PET-MAD-S 1.6 (machine-learned potential) run on zincblende InP [#216], (001)-plane biaxial strain: +1.5% finished: directionally averaged lattice thermal conductivity κ_L at 300 K = 72.47 W/(m K), phonon thermal conductivity κ_ph in the plane normal to c at 300 K = 73.75 W/(m K), lattice thermal conductivity κ_L along c at 300 K = 69.91 W/(m K), isotopically pure lattice thermal conductivity κ_pure at 300 K, averaged over x, y and z = 73.13 W/(m K); vs observed: unstrained InP (F-43m): thermal conductivity = 68 W/(m K) (300 K, handbook value); unstrained InP (cubic, F-43m): thermal conductivity = 68 W/(m K) (300 K); unstrained InP (zincblende, F-43m): thermal conductivity = 70 W/(m K) (298 K)
PET-OMAD-S (machine-learned potential) run on β-cristobalite-type GeO2 [#122] finished: directionally averaged lattice thermal conductivity κ_L at 300 K = 13.93 W/(m K), phonon thermal conductivity κ_ph in the plane normal to c at 300 K = 15.23 W/(m K), lattice thermal conductivity κ_L along c at 300 K = 11.32 W/(m K), isotopically pure lattice thermal conductivity κ_pure at 300 K, averaged over x, y and z = 14.20 W/(m K); vs observed: GeO2 (P42/mnm): thermal conductivity = 52.9 W/(m K) (film, 1100 nm, along c, 300 K, time-domain thermoreflectance)